Simulation summary

rhombohedral AlInMgO4 (R3m), P = 4.5 GPa / PBEsol / V/N 10.9 Å3/atom
Ga3AlN3As (P3m1) / SevenNet-l3i5 (machine-learned potential) (remark: doubtful: it relaxed to a cell whose proportions differ from the given one's by over 8%) / V/N 13.4 Å3/atom
monoclinic GaIn2PAs2 (Cm), (001) biaxial strain, ε = +2% / PBEsol / V/N 25.9 Å3/atom
monoclinic TiZrLaNaO6 (P2/m) / PBE+U / V/N 12.9 Å3/atom
monoclinic Al5GaPAs5 (Cm) / PBEsol / V/N 22.5 Å3/atom
cubic SnPbSr2O6 (Fm-3m) / PBE / V/N 14.8 Å3/atom
cubic Se (Pm-3m) / r2SCAN / V/N 22.2 Å3/atom [experiment: Se (P21/c): volume = 30.13 Å³/atom (diffraction)]
InN / optB88-vdW / V/N 16.3 Å3/atom [experiment: volume = 15.39 Å³/atom (diffraction)]
W2IrCu (Pmm2) / PET-OMat-S (machine-learned potential) / V/N 14.7 Å3/atom
orthorhombic GaFe2Sb (Pmn21) / PBEsol / V/N 14.7 Å3/atom
SiO2 (Ima2) / PET-OMAD-S (machine-learned potential) / V/N 18.2 Å3/atom [experiment: SiO2 (P3221): volume = 12.55 Å³/atom (diffraction)]
rhombohedral AlTi (R-3m) / PBEsol / V/N 16.4 Å3/atom
β-Li2SO4 (P21/c), under uniaxial strain of -0.75% in the [010] direction / r2SCAN / V/N 11.6 Å3/atom [experiment: unstrained Li2SO4 (P21/c): volume = 11.70 Å³/atom (diffraction)]
orthorhombic VTaK2O6 (Amm2), (001) biaxial strain, ε = -2.25% / PBEsol / V/N 11.9 Å3/atom
tetragonal Mn2SeTe (P4/mmm) / MACE-MPA-0 (machine-learned potential) (remark: not the ground state) / V/N 22.1 Å3/atom
monoclinic HfCs2S3 (P21/m), under uniaxial strain of -1.5% in the [001] direction / PBEsol / V/N 28.3 Å3/atom